DFT results

Cd₂Sn₂As₂BiSb in C2, no. 5 (+1.2% [100] uniaxial strain) was studied in PBE0, where its volume equals 32.2 Å³ per atom. YHOSe in P2₁/m, no. 11 was studied in MACE-MPA-0+D3(BJ) (machine-learned potential), where its volume equals 16.5 Å³ per atom. Within HSE, Ce₂BiO₂ in I4/mmm, no. 139 (remark: doubtful: it relaxed to a cell whose proportions differ from the given one's by over 8%) is found to have a volume of 22.8 Å³ per atom. As measured, it has a volume of 22.35 Å³/atom (diffraction). CaCuRuSi₂ in I4̄m2, no. 119 was studied in r2SCAN-L, where its volume equals 16.4 Å³ per atom.